Calculated properties

Q: What does HSE06 give for Li₂AlRhO₄ (P2/m, No. 10)?
A: The mean atomic volume is 8.7 Å^3/atom.

Q: What does PBEsol give for half-Heusler LiAlSn (F-43m) (remark: without LO-TO splitting)?
A: The highest Γ-point phonon frequency is 281 cm-1.

Q: What does MS-PBEl give for L12 FePd3 (Pm-3m) (at 5 GPa)?
A: The mean atomic volume is 13.9 Å^3/atom.

Task: estimate the MEAM (force field) result for L12 FePt₃ (Pm-3m, No. 221) (remark: not the ground state).
Answer: mean atomic volume 14.2 Å^3/atom
As measured, it has a volume of 14.42 Å³/atom (diffraction).

Q: What does r2SCAN give for BaIr₂Co (R3m, No. 160)?
A: The lowest ω_opt(Γ) (< 0 if imaginary) is 48.57 cm-1.

Q: What does r2SCAN+D3(BJ)-ATM give for CdAl2SeTe3 (P1)?
A: The heat of formation is -0.65 eV per atom.

Task: estimate the PBEsol result for SrMgPtGe₂ (I-4m2, No. 119).
Answer: lowest ω_opt(Γ) (< 0 if imaginary) 75.09 cm-1, ρph(300 K) in the ab plane 16.69 μΩ cm, c-axis ρe-ph at 300 K 21.66 μΩ cm, dimensionless electron–phonon coupling λel-ph 0.264 and mean free path le of conduction electrons at 300 K 11.11 nm

Q: What does PBEsol give for MgGeO₃ ilmenite (+1% uniaxial strain along [0001])?
A: The computed smallest direct gap is 4.043 eV.
In the lab, unstrained MgGeO3 (Pbca) shows an optical gap of 5.68 eV (polycrystal, 295 K, diffuse reflectance).

Task: estimate the HSE06 result for Zn₂SSe (I-42d, No. 122).
Answer: computed smallest direct gap 2.838 eV

Q: What does r2SCAN give for Al₆N₃PAs₂ (P31m, No. 157)?
A: The lowest ω_opt(Γ) (< 0 if imaginary) is 131.8 cm-1.

Task: estimate the PBEsol result for Ti₄GaSnN₂ (P-6m2, No. 187).
Answer: lowest ω_opt(Γ) (< 0 if imaginary) 78.87 cm-1, ρph(300 K) in the ab plane 19.77 μΩ cm, c-axis ρe-ph at 300 K 45.55 μΩ cm, dimensionless electron–phonon coupling λel-ph 0.328 and mean free path le of conduction electrons at 300 K 6.718 nm

Task: estimate the vdW-DF3-opt1 result for Ti₂Ru₃IrAl₂ (I-4m2, No. 119).
Answer: mean atomic volume 13.8 Å^3/atom

Task: estimate the MACE-MPA-0 (machine-learned potential) result for CrAs₂ (P6₃/mmc, No. 194) (remark: doubtful: it relaxed to a cell whose proportions differ from the given one's by over 8%).
Answer: heat of formation 0.03 eV per atom

Q: What does PBEsol give for Ti₃VIn₂ (P4/mmm, No. 123) (at 10 GPa)?
A: The lowest ω_opt(Γ) (< 0 if imaginary) is 101.0 cm-1.

Task: estimate the PBEsol result for MoAl₂ (Cmmm, No. 65).
Answer: average DOS within approximately ±0.2 eV of the Fermi level 0.698 states/eV per atom, Hill shear modulus 79.78 GPa, VRH-averaged elastic modulus E 203.6 GPa, ħω_p (directional average) 3.470 eV, (ρλ)_avg over directions 14.59 10⁻¹⁶ Ω m² and polycrystalline Poisson's ratio ν (Hill average) 0.276

Q: What does B3PW91 give for chalcopyrite AgInS2 (I-42d) (-4.5% biaxial strain in the (001) plane)?
A: The computed band gap is 1.72 eV.
In the lab, unstrained AgInS2 (chalcopyrite, I-42d) shows a band gap of 1.87 eV (direct).

Q: What does PBEsol give for Ga₂AlP₂As (Imm2, No. 44) (+3% biaxial strain in the (010) plane) (remark: doubtful)?
A: The total (electronic + ionic) dielectric constant is 13.4.

Task: estimate the PBEsol result for Zr₂TaC₃ (Immm, No. 71).
Answer: average DOS within approximately ±0.2 eV of the Fermi level 0.248 states/eV per atom, ħω_p (directional average) 5.440 eV and (ρλ)_avg over directions 12.35 10⁻¹⁶ Ω m²

Q: What does r2SCAN+SOC give for WV₂Ru₅ (Fmm2, No. 42)?
A: The average DOS within approximately ±0.2 eV of the Fermi level is 0.915 states/eV per atom.

Task: estimate the PBEsol+D3(BJ) result for Sr₂CaZn (P4mm, No. 99).
Answer: average DOS within approximately ±0.2 eV of the Fermi level 0.945 states/eV per atom and mean Fermi velocity ⟨vF⟩ 3.294 10⁵ m/s

Q: What does r2SCAN+D3(BJ) give for TiSnPtTe₆ (P3m1, No. 156)?
A: The mass density is 7.318 g/cm^3, the average nearest-neighbor distance ⟨dNN⟩ is 2.802 angstrom, the unit-cell parameter a is 4.004 angstrom, the c-axis lattice parameter is 18.43 angstrom and the average distance from the Te site to its 3 nearest neighbors is 2.804 angstrom.

Task: estimate the r2SCAN+SOC result for Rb₂CdF₆ (Fm-3m, No. 225).
Answer: mean atomic volume 17.5 Å^3/atom

Task: estimate the LDA result for Sn₃SeS₅ (R3, No. 146).
Answer: conduction-band effective mass 0.39 m₀

Task: estimate the HISS result for Ca₂PbSb₂ (Immm, No. 71).
Answer: computed band gap 0.00 eV